crystal & symmetry & case & method & remark & result & measured \\
\hline
TaAg5 & P-62m & - & DFT (r2SCAN) & - & theoretical density 11.62 g cm⁻³; unit-cell parameter a 4.949 Å; length of lattice vector c 4.851 Å; mean bond length between the Ag site and its 12 nearest neighbours 2.897 Å & - \\
C5H5FBrN & P21/m & - & HSE06+D3 & - & theoretical density 1.816 g cm⁻³; avg. NN distance rNN 1.191 Å; unit-cell parameter a 6.629 Å; lattice constant b 6.106 Å; length of lattice vector c 8.390 Å; conventional unit cell angle β 106.6 ° & - \\
As2S3 & P21/m & - & r²SCAN+D3(BJ) & - & theoretical density 3.707 g cm⁻³; avg. NN distance rNN 2.327 Å; unit-cell parameter a 7.626 Å; lattice constant b 3.606 Å; length of lattice vector c 8.015 Å; conventional unit cell angle β 90.06 ° & As2S3 (phase not stated): density = 3.43 g/cm³ (300 K) \\
L10 MnPd & - & - & DFT (PBEsol) & not the ground state & theoretical density 9.270 g cm⁻³; avg. NN distance rNN 2.665 Å; unit-cell parameter a 2.962 Å; length of lattice vector c 3.296 Å; mean bond length between the Mn site and its 12 nearest neighbours 2.764 Å & a = 2.877, c = 3.585 Å (diffraction) \\
Ta2WTiSe8 & P-6m2 & - & r²SCAN+D3(BJ) & - & theoretical density 7.786 g cm⁻³; avg. NN distance rNN 2.569 Å; unit-cell parameter a 3.417 Å; length of lattice vector c 25.85 Å; mean bond length between the Ti site and its 6 nearest neighbours 2.549 Å & - \\
Hf2MnCdC & P4/mmm & - & DFT (r2SCAN) & doubtful: a missing or small moment may come from starting with too little spin, or none & theoretical density 11.38 g cm⁻³; avg. NN distance rNN 2.253 Å; unit-cell parameter a 4.584 Å; length of lattice vector c 3.726 Å; mean bond length between the Hf site and its 2 nearest neighbours 2.292 Å & - \\
Nb4TaC5 & I4/m & - & DFT (r2SCAN) & - & theoretical density 9.062 g cm⁻³; avg. NN distance rNN 2.230 Å; unit-cell parameter a 7.081 Å; length of lattice vector c 4.477 Å; mean bond length between the Nb site and its 6 nearest neighbours 2.242 Å & - \\
CoCu2AuIn2 & P-4m2 & - & DFT (r2SCAN) & - & theoretical density 10.49 g cm⁻³; avg. NN distance rNN 2.604 Å; unit-cell parameter a 3.874 Å; length of lattice vector c 6.458 Å; mean bond length between the Cu site and its 9 nearest neighbours 2.672 Å & - \\
Ni2GeS4 & Fd-3m & +3% biaxial strain in the (001) plane & DFT (r2SCAN) & - & theoretical density 4.472 g cm⁻³; avg. NN distance rNN 2.290 Å; minimum first-shell coordination distance d_min of S 2.281 Å; distance from sulfur to the furthest atom in its first coordination sphere 2.367 Å; strain perpendicular to the (001) plane -4.511 % & - \\
Y2Cu3Al & R-3m & - & DFT (r2SCAN) & - & theoretical density 6.226 g cm⁻³; avg. NN distance rNN 2.758 Å; unit-cell parameter a 5.379 Å; length of lattice vector c 12.63 Å; mean bond length between the Cu site and its 6 nearest neighbours 2.665 Å & - \\
TiIrO4 & Pmmm & - & DFT (r2SCAN) & - & theoretical density 7.966 g cm⁻³; avg. NN distance rNN 1.958 Å; unit-cell parameter a 6.087 Å; lattice constant b 6.436 Å; length of lattice vector c 6.472 Å & - \\
TiW2Al2 & P4/mbm & - & DFT (r2SCAN) & - & theoretical density 10.13 g cm⁻³; avg. NN distance rNN 2.521 Å; unit-cell parameter a 6.724 Å; length of lattice vector c 3.404 Å; mean bond length between the W site and its 6 nearest neighbours 2.622 Å & - \\
FeWO4 & P-1 & - & DFT (r2SCAN) & - & theoretical density 7.645 g cm⁻³; avg. NN distance rNN 1.894 Å; unit-cell parameter a 4.678 Å; lattice constant b 4.959 Å; length of lattice vector c 5.686 Å; mean bond length between the Fe site and its 4 nearest neighbours 2.075 Å & FeWO4 (P2/c): density = 7.5 g/cm³ \\
La2CAt2 & P-3m1 & - & r²SCAN+D3(BJ) & - & theoretical density 7.163 g cm⁻³; avg. NN distance rNN 3.010 Å; unit-cell parameter a 4.130 Å; length of lattice vector c 11.14 Å; mean bond length between the La site and its 3 nearest neighbours 2.779 Å & - \\
BeHgGe2P4 & Aem2 & - & hybrid DFT (HSE06) & - & theoretical density 5.023 g cm⁻³; avg. NN distance rNN 2.289 Å; unit-cell parameter a 7.694 Å; lattice constant b 7.691 Å; length of lattice vector c 10.70 Å & - \\
Ni3Cd & Pmm2 & - & DFT (PBEsol) & doubtful & theoretical density 9.569 g cm⁻³ & - \\